Calculated properties

ordered Ga0.4Al0.6P0.8As0.2 (space group R3m), (11-20) slab, 5.8-Å-thick slab
functional: r²SCAN+rVV10
valence band maximum below the vacuum level: 5.72 eV

BaSrO2 (space group R-3m), (11-20) surface, 3.8 Å film
functional: PBE
valence band maximum below the vacuum level: 3.15 eV

Sc2GaAlN4 (space group P4/mmm), (110) surface, 4.3 Å film
functional: PBEsol
valence band maximum below the vacuum level: 3.72 eV

scandium indium selenide (ScInSe3) (space group P3m1), two-dimensional (2D) nanosheet, 1-layer slab
functional: r²SCAN+D3(BJ)
remark: doubtful
valence band maximum below the vacuum level: 4.97 eV

MoSSe (space group P-3m1), sheet, 4 layers
functional: r²SCAN+rVV10
valence band maximum below the vacuum level: 4.79 eV

3C-SiC (space group F-43m), (110) surface, 10.8 Å film, hydrogen-capped
functional: PBE
valence band maximum below the vacuum level: 5.08 eV

1T-PtSe2 (space group P-3m1), sheet, 2 layers
functional: LDA
valence band maximum below the vacuum level: 5.07 eV

α-germanium monosulfide, two-dimensional (2D) nanosheet, 2-layer slab
functional: LDA
valence band maximum below the vacuum level: 4.81 eV
expt.: GeS (orthorhombic (GeS-type, Pnma)): ionisation energy 5.7 eV (photoemission)

CMgSSn (space group R3m), (11-20) slab, 5.7-Å-thick slab
functional: PBEsol
valence band maximum below the vacuum level: 3.55 eV

ordered In0.5Ga0.5P0.5As0.5 (space group P3m1), (11-20) slab, 6.2-Å-thick slab
functional: PBE+D3
valence band maximum below the vacuum level: 5.39 eV

vacancy-ordered double perovskite Cs2SnBr6 (space group Fm-3m), (111) surface, 12.5 Å film
functional: RPBE
valence band maximum below the vacuum level: 6.05 eV

lead tin sulfide (PbSnS2) (space group R-3m), (11-20) slab, 8.4-Å-thick slab
functional: HSEsol
valence band maximum below the vacuum level: 5.00 eV

ordered W0.5Mo0.5S2 (space group Cm), two-dimensional (2D) nanosheet, 2-layer slab
functional: r²SCAN+rVV10
remark: doubtful
valence band maximum below the vacuum level: 5.55 eV

GeSb2Se2Te2 (space group R3m), two-dimensional (2D) nanosheet, 2-layer slab
functional: HSE06
remark: doubtful
valence band maximum below the vacuum level: 5.90 eV

arsenopyrite (iron arsenic sulfide), (001) slab, 5.3-Å-thick slab
functional: PW91
remark: doubtful
valence band maximum below the vacuum level: 4.84 eV

ordered BiSbSe0.5Te2.5 (space group C2/m), two-dimensional (2D) nanosheet, 3-layer slab
functional: HSE06@PBE
valence band maximum below the vacuum level: 5.03 eV

hafnium oxide (space group P42/nmc), (100) slab, 8.9-Å-thick slab
functional: HSE06@PBE
valence band maximum below the vacuum level: 6.25 eV

SeTe2Zn3 (space group P3m1), (11-20) slab, 6.4-Å-thick slab
functional: PBE
valence band maximum below the vacuum level: 5.39 eV

cubic barium chloride (space group Fm-3m), (111) slab, 4.2-Å-thick slab
functional: PBEsol
valence band maximum below the vacuum level: 7.03 eV

molybdenum disulfide, S-site P in a sheet, 7.14% P doping
functional: PBEsol
valence band maximum below the vacuum level: 5.92 eV

ordered WSe0.25S1.75 (space group R3m), two-dimensional (2D) nanosheet, 1-layer slab
functional: LDA
remark: doubtful
valence band maximum below the vacuum level: 5.96 eV

ordered In0.5Ga0.5Se0.75Te0.25 (space group Pm), two-dimensional (2D) nanosheet, 2-layer slab
functional: LDA
remark: doubtful
valence band maximum below the vacuum level: 5.42 eV

indium monosulfide (space group P63/mmc), two-dimensional (2D) nanosheet, 4-layer slab
functional: vdW-DF-C09
valence band maximum below the vacuum level: 5.87 eV

monoclinic AlGaO3, (001) slab, 5.6-Å-thick slab
functional: PBE+D4
valence band maximum below the vacuum level: 7.22 eV